DFT results

| Compound | Symmetry | Case | observed | Functional | Calculated minimum vertical band gap [eV] |
|---|---|---|---|---|---|
| monoclinic WMoS2Se2 | Cm, no. 8 | ultrathin sheet, 2-layer stack | WMoS2Se2 (alloy, P63/mmc): optical gap 1.74 eV (nanostructure, UV-Vis absorbance) | HSE06@PBE | 1.954 |